DFT results

formula & symmetry & case & functional & remark & result & measured \\
\hline
SiCO$_4$ & - & (010) slab, about 8 Å thick (on the ordered crystal's own axes), with Te for the outermost O & DFT-PBE & - & electron affinity (EA) 3.71 eV & - \\
Li$_2$GeWO$_6$ & R$\bar{3}$ & - & DFT (LDA) & doubtful: it includes the strain energy of another functional's geometry & heat of formation -2.34 eV/atom & - \\
SbTaSe4 & Cm & sheet, 3 layers & DFT (LDA) & - & cleavage energy E$_{cl}$ 0.35 J/m^2 & - \\
W$_2$MoS$_4$Se$_2$ & Cm & free-standing 2D crystal, 1 layer & HSE06@PBE & - & ionization energy 5.70 eV & - \\
C14 Laves phase NbFe$_2$ & - & (10$\bar{1}$0) slab, 8.1 Å film & DFT-PBEsol & - & average distance from each atom to its closest neighbor 2.441 Å; shortest interatomic contact 2.258 Å & - \\
Hf2ZrWC4 & C2/m & - & DFT-PBEsol & - & shortest interatomic contact 2.210 Å & - \\
WMoO6 & Pm & sheet, 2 layers & rev-vdW-DF2 & - & cleavage energy E$_{cl}$ 0.32 J/m^2 & - \\
In$_2$Ga$_3$AlN$_6$ & P3m1 & Cd substitutional on Al (Cd$_{Al}$), 1 in 4 & DFT-PBE & - & substitutional energy 4.89 eV & - \\
CoAl & P213 & neutral Co-on-Al antisite, 32-atom cell, Al-rich & DFT-PBE & - & ΔE$_f$ 2.28 eV & - \\
NaLiTaNbO$_6$ & R3 & - & r2SCAN+rVV10 & doubtful & effective mass of electrons 2.16 m₀ & - \\
Ta$_3$Ge$_4$Si$_2$ & C2 & (001) slab, 6.7 Å film & MS2 & - & E$_{vac}$ − E$_F$ 4.35 eV & - \\
BiSbSeTe2 & - & sheet & HSE06@PBE & doubtful & electron affinity (EA) 3.90 eV & - \\
HfSSe & P3m1 & free-standing 2D crystal, 1 layer & MS2 & doubtful: it includes the strain energy of another functional's geometry & cleavage energy E$_{cl}$ -0.01 J/m^2 & - \\
MgCd$_4$Se$_3$Te$_2$ & Cm & Ga substitutional on Cd (Ga$_{Cd}$) (site 4 of 4), 1 in 12 & DFT-PBEsol & doubtful & substitutional energy 0.76 eV & - \\
Pb$_2$SSe & P4/mmm & - & DFT-PBEsol & doubtful: the gap is so narrow that the bands may be crossed or inverted & computed VBM–CBM gap 0.07 eV & PbS0.5Se0.5 (alloy, Fm-3m): band gap = 0.33 eV (300 K) \\
KTlTiF6 & P3m1 & - & AM05 & - & heat of formation -2.94 eV/atom & - \\